Crystal; Space group; Method; Result; experimental value
PbPu(AsO4)2; C2/m, #12; r2SCAN; "other spins edge below the valence band top 0.77 eV; other spins edge above the conduction band bottom 1.08 eV"; -
AgZrCl5; C2/c, #15; r2SCAN+rVV10; mean electron mass 1.40 electron masses; -
calcium borohydride diammoniate (Ca(NH3)2(BH4)2); Pbcn, #60; r2SCAN+SOC; "valence spin splitting 0.00 meV; valence spin splitting coefficient α 0.00 eV Å; conduction spin splitting 0.00 meV; conduction spin splitting coefficient α 0.00 eV Å"; -
Sc3FeAl3Sn2; P-62m, #189; r2SCAN; "electrons per atom (filled shells, Sn 5s) 1.3; band centre from the Fermi level (filled shells, Sn 5s) -7.99 eV; electrons per atom (filled shells, Sn 5p) 3.2; band centre from the Fermi level (filled shells, Sn 5p) -2.80 eV"; -
Mg6Au10Zn; P-31m, #162; r2SCAN; energy of formation -0.42 eV per atom; -
Ba2NiF6; I4/mmm, #139; r2SCAN+U; "Neel temperature 76 K; mean field temperature 187 K; Curie Weiss temperature -193 K; magnon bandwidth 48 meV; fastest magnon speed 21 km/s"; Néel temperature 93 K
BiU3N4; P4/mmm, #123; r2SCAN; "colour CIELAB (L*) 71; colour CIELAB (a*) 0.00; colour CIELAB (b*) 1; colour CIELAB (C*) 1"; -
NiScAlO4; Imma, #74; r2SCAN+U shifted to the HSE06 gap; "refractive index at long wavelengths 1.90; electronic permittivity 3.62; refractive index at 589 nm 1.93; birefringence at long wavelengths 0.026; birefringence at 589 nm 0.028; Abbe number 43"; -
Ni7GeSb2P2; I4/mmm, #139; r2SCAN; "mean Bader basin volume (Ni) 11.8 Å³; mean Bader basin volume (Ge) 12.9 Å³; mean Bader basin volume (Sb) 21.7 Å³; mean Bader basin volume (P) 17.4 Å³"; -
La4C5Cl2; C2/m, #12; HSE06; calculated band gap 0.00 eV; -
BaLaCrTiO6; F-43m; r2SCAN+SOC; "orbital moments (spins along c, Cr) -0.024 μB; orbital moments (spins along a, Cr) -0.024 μB"; -
K4Ag2AsP; Amm2; r2SCAN+rVV10; volume 28.2 Å³ per atom; -
KNa2PtO2; Pnnm, #58; r2SCAN; cohesive energy with spin-orbit coupling 3.45 eV/atom; -
LaTmS3; Pnma, #62; r2SCAN; volume 23.5 Å³ per atom; volume 23.19 Å³/atom (193 K, diffraction)
La3MnSe6; Cmc21; r2SCAN+rVV10; site moments (Mn) 3.89 μB; -
Li4CoO4; P-1, #2; r2SCAN+U shifted to the HSE06 gap; "onset of direct absorption at 1 per μm 3.09 eV; calculated onset above band gap 0.07 eV; onset of direct absorption at 10 per μm 3.29 eV; direct absorption at 589 nm 0.00 per μm; efficiency of an ideal solar cell 0.5 μm thick by direct absorption 3.5 %"; -
BaSr2LaPt; P4/mmm, #123; r2SCAN; states at Fermi level with spin-orbit coupling 0.79 per eV per atom; -
wurtzite mercury telluride; P63mc, #186; r2SCAN+rVV10; "colour CIELAB (L*) 66; colour CIELAB (a*) 2; colour CIELAB (b*) -6; colour CIELAB (C*) 6"; -
SrAm2(PO4)2; R-3m, #166; r2SCAN; net moment 1.08 μB per atom; -
TiIr5; Cmmm, #65; r2SCAN; "field gradient Vzz (Ti) 1.17 ×10²¹ V/m²; field gradient's asymmetry (Ti) 0.33; quadrupole coupling size (Ti) 6.96 MHz; highest NQR line (Ti) 1.47 MHz"; -
VMnRuAl; P4mm; r2SCAN; "reflectance (450 nm) 53 %; reflectance (550 nm) 55 %; reflectance (633 nm) 57 %; reflectance (650 nm) 56 %"; -
Co5Zn2AlB2; P4/mbm; r2SCAN; energy of formation -0.14 eV per atom; -
Ba5In5Si; P-6m2; r2SCAN; "nearest neighbours (In–In) 2.97 Å; nearest neighbours (Ba–In) 3.44 Å; nearest neighbours (Ba–Si) 3.60 Å"; -
FrPd2Cl8; P2/m, #10; r2SCAN+rVV10; volume 28.8 Å³ per atom; -